formula, symmetry, system, functional, result, experiment
Ru₃Ta, Pm3̄m, in the VRu₃ lattice, PBEsol+SOC, incompressibility 423 GPa, -
Hg₂AuAg₃O₈, P1̄, +1% strain applied along the [100] axis, HSE06 hybrid DFT, theoretical minimum direct band gap 2.017 eV; ΔE vs. the undeformed cell 0.309 meV atom⁻¹; tension-positive uniaxial stress 0.927 GPa, -
Ir2CoNiSi2, P3m1, -, PET-OMat-S (machine-learned potential), elastic constant C44 66.07 GPa; Poisson's ratio νH in the Hill approximation 0.405; vL (polycrystal) 4.928 km s⁻¹; shear sound speed (polycrystalline) 1.971 km s⁻¹; θD from elastic constants 287.3 K, -
SnAu2InBi, P3m1, -, HISS, theoretical band gap 0.00 eV, -
Al₂In₃B₃P₈, P222, +2% biaxial strain parallel to (010), PET-OMAD-S+D3(BJ) (machine-learned potential), ΔE vs. the undeformed cell 6.167 meV atom⁻¹; mean in-plane stress σ∥ (positive = tensile) 2.687 GPa, -
AgNCO, R3m, -, GW (G₀W₀@PBE), theoretical band gap 3.52 eV, -
BiTi₂Sc₂Sb, I4mm, -, SevenNet-l3i5 (machine-learned potential), cell volume per atom 21.7 A^3/atom, -
Ni₄MnPtFe₂, P4/mmm, -, MACE-MPA-0 (machine-learned potential), elastic constant C44 124.6 GPa; Poisson's ratio νH in the Hill approximation 0.297; vL (polycrystal) 5.390 km s⁻¹; shear sound speed (polycrystalline) 2.895 km s⁻¹; θD from elastic constants 419.4 K, -
mercurous azide, P2₁/c, external pressure of 1.5 GPa, r2SCAN+D3(BJ), cell volume per atom 15.3 A^3/atom, -
Al₆MnSr, P4/mmm, -, GGA-PBEsol, cell volume per atom 19.5 A^3/atom, -
Al₄Ga₂As₅P, P3m1, -, PET-OMat-S (machine-learned potential), incompressibility 66 GPa, -
scheelite-type lutetium orthovanadate, I4₁/a, "+3% [110] uniaxial strain, lateral dimensions fixed", HSE06 hybrid DFT, theoretical minimum direct band gap 4.031 eV; median photon energy of the optical transitions 8.267 eV, unstrained LuVO4 (I41/amd): band gap 3.79 eV (normal-incidence reflectance maximum)
dihafnium silicide, Pnma, -, HSE12, cell volume per atom 19.2 A^3/atom, -
HfSr₂S₄, Pbam, -, PET-OMAD-S (machine-learned potential), cell volume per atom 24.1 A^3/atom, -
Cr₃MoNbC₂, Cm, +2% strain applied along the [001] axis, r2SCAN+rVV10, cell volume per atom 10.7 A^3/atom, -
Sc3C2, R-3m, at 5 GPa, MACE-MPA-0 (machine-learned potential), cell volume per atom 15.5 A^3/atom, -
Au₅Mg₅SrBa, Pmmm, -, r2SCAN meta-GGA, ΔHf -0.57 eV atom⁻¹, -
ordered Mg₀.₂Cd₀.₆Zn₀.₂S₀.₆Se₀.₄, P1, "P1 configuration, 47% heteroatomic pairs", r2SCAN meta-GGA, ΔHf -0.97 eV atom⁻¹, -
Ga₂In₄Te₃Se₃, P3m1, -1.2% biaxial strain parallel to (0001), rev-vdW-DF2, ΔE vs. the undeformed cell 2.260 meV atom⁻¹; mean in-plane stress σ∥ (positive = tensile) -0.892 GPa, -
CdSn₃O₄, Amm2, in the Sn₃ZnO₄ lattice, r2SCAN+rVV10, density of states N(E) averaged over approximately EF ± 0.2 eV 0.033 states/eV per atom, -
Pb2CaB6O12, R-3, -2.25% biaxial strain in the (0001) plane, rev-vdW-DF2, hole eff. mass (directional harmonic avg.) 1.618 m_0; ΔE vs. the undeformed cell 7.739 meV atom⁻¹; mean in-plane stress σ∥ (positive = tensile) -4.532 GPa, -
TiFe₃Bi₃PbO₁₂, R3, -, HSE06 hybrid DFT, net magnetic moment μ 0.75 Bohr magnetons per atom, -
MgLi₂I₄, Cmmm, -, HSE06 hybrid DFT, cell volume per atom 30.8 A^3/atom, -
TiTa, P4/nmm, -1.5% biaxial strain parallel to (100), GGA-PBEsol, cell volume per atom 16.9 A^3/atom, -